First-principles data

NaSr2LaTe4 in Pm, No. 6 by hybrid DFT (HSE06) => calculated smallest direct gap 1.38 eV
La4Fe3O12 in P-1, No. 2 by DFT (r2SCAN) => calculated smallest direct gap 0.91 eV
Lu2O3 (lutetium sesquioxide) in R-3, No. 148 by DFT (r2SCAN) => calculated smallest direct gap 4.13 eV; vs experimental value: Lu2O3 (Ia-3): band gap = 5.5 eV (optical edge)
tolovkite (IrSbS) in P213 by hybrid DFT (HSE06) => calculated smallest direct gap 2.27 eV
Ag3CuS2 in I41/a by DFT (r2SCAN) => calculated smallest direct gap 1.36 eV; vs experimental value: Ag3CuS2 (jalpaite, I41/amd): band gap = 1.05 eV (298 K, direct)
B2O3 (diboron trioxide) in Ccc2, No. 37 by hybrid DFT (HSE06) => calculated smallest direct gap 7.61 eV
NaCuO2 (sodium cuprate(III)) in C2/m, No. 12 by hybrid DFT (HSE06) => calculated smallest direct gap 2.92 eV
Cs2SnF6 in P-3m1 by DFT-PBE => calculated smallest direct gap 5.41 eV